Q: What does DFT-PBEsol give for Rb3NbSeTe3 (space group R3m)?
A: The volume is 40.0 Å³/atom.

Task: estimate the DFT-r2SCAN result for rhombohedral Pt₃S₄ (space group R-3m) (at 1 gigapascals).
Answer: density of states within about 0.2 eV of the Fermi level 0.287 states/eV per atom

Task: estimate the HSE06+D3(BJ) result for KrF3 (space group P21/c) (at 1 GPa).
Answer: calculated smallest direct gap 4.924 eV

Q: What does DFT-r2SCAN give for monoclinic Ag₂Au₃In (space group C2)?
A: The density of states within about 0.2 eV of the Fermi level is 0.310 states/eV per atom.

Q: What does DFT-r2SCAN give for K3Nb2S11 (space group C2/c) (remark: doubtful)?
A: The hole mass (harmonic mean over directions) is 7.263 m_e.

Q: What does DFT-PBEsol give for monoclinic ordered Hf₀.₅Zr₁.₅MoSi₂ (space group Cm)?
A: The volume is 16.6 Å³/atom.

Q: What does OFR2 give for Mn3Fe3Pt2Ni4 (space group P2/m) (remark: doubtful: it includes the strain energy of another functional's geometry)?
A: The formation energy is -0.11 eV/atom.

Task: estimate the DFT-r2SCAN result for orthorhombic LaCoIrAsP (space group C222).
Answer: formation energy -0.88 eV/atom

Task: estimate the PET-OMat-S (machine-learned potential) result for orthorhombic bismuth iron oxide (remark: not the ground state).
Answer: volume 12.4 Å³/atom
In the lab, BiFeO3 (R3c) shows a volume of 12.40 Å³/atom (10 K, diffraction).

Task: estimate the DFT-PBEsol result for YInOTe2 (space group P4/nmm).
Answer: formation energy -1.60 eV/atom

Task: estimate the MS0 result for rhombohedral MgZn₆Te₇ (space group R3m).
Answer: electron effective mass 0.11 m_e

Task: estimate the HSEsol result for B2 RuGa (+1.5% biaxial strain in (001), no Poisson relaxation).
Answer: density of states within about 0.2 eV of the Fermi level 0.548 states/eV per atom and mean Fermi velocity 8.197 10⁵ m/s

Task: estimate the DD-RSH-CAM result for cubic krypton (space group Fm-3m) (at 2 gigapascals).
Answer: calculated band gap 11.90 eV
Experimentally, Kr (solid, Fm-3m) at ambient pressure has a band gap of 11.7 eV (20 K, optical absorption).

Q: What does SevenNet-0 (machine-learned potential) give for tetragonal Cu₄Ag₅ (space group I4/mmm)?
A: The bulk modulus is 102 GPa.

Q: What does MACE-MPA-0 (machine-learned potential) give for In4Al3P4As3 (space group R3m) (at 1 GPa)?
A: The volume is 24.7 Å³/atom.

Task: estimate the DFT (LDA) result for orthorhombic PtPdNiGa (space group Pmmm).
Answer: magnetic moment 0.00 μB/atom